Computed values

| Crystal | Symmetry | System | Method | Volume [Å³/atom] | experimental value |
|---|---|---|---|---|---|
| Ba2P7Cl | P21/m | - | r²SCAN | 25.9 | volume 25.27 Å³/atom (diffraction) |
| ErCrO3 | Pnma, No. 62 | - | r2SCAN+U | 10.7 | volume 10.83 Å³/atom (diffraction) |
| Hf3Cu4 | I4/mmm, No. 139 | - | r²SCAN | 15.9 | - |
| NiCrTiS4 | Imma, No. 74 | - | r2SCANh | 17.4 | - |
| TaPt3 | Pmmn | - | r²SCAN | 15.6 | volume 15.39 Å³/atom (diffraction) |
| PrGa5 | I4/mmm, No. 139 | non-spin-polarized | r²SCAN | 20.0 | - |
| MnTe | F-43m | - | r2SCAN+rVV10 | 30.9 | MnTe (P63/mmc): volume 25.20 Å³/atom (diffraction) |
| SrSi7P10 | P1, No. 1 | - | r²SCAN | 20.4 | - |
| Sm2Co3Ga9 | Cmcm, No. 63 | - | r²SCAN | 15.7 | - |
| MnAlB4 | P6/mmm, No. 191 | non-spin-polarized | r²SCAN | 7.9 | - |
| Mn3Ga | I4/mmm | - | r²SCAN | 14.5 | - |
| Hf2ZrGeO8 | I-42m, No. 121 | - | r2SCAN+rVV10 | 10.8 | - |